First-principles data

When AlB2-type ScB2 [P6/mmm] (-1.6% biaxial strain in the (10-10) plane) is calculated with DFT (PBE), the cell volume per atom is 9.8 Å3/atom. Experiment gives unstrained ScB2 (P6/mmm) a volume of 10.08 Å³/atom (diffraction).

We ran PW91 on beta-tin elemental silicon [No. 141] and found that its cell volume per atom is 15.5 Å3/atom. As measured, Si (Fd-3m) has a volume of 20.02 Å³/atom (diffraction).

We ran RPBE+SOC on gallium monophosphide (GaP) and found that its cell volume per atom is 21.4 Å3/atom. When it is measured, the volume is 20.24 Å³/atom (diffraction).

We ran PBE+D3 on aluminium antimonide (AlSb) (uniaxial [110] strain of +1.5%) and found that its cell volume per atom is 29.9 Å3/atom. Measurements on unstrained AlSb (F-43m) find a volume of 28.86 Å³/atom (diffraction).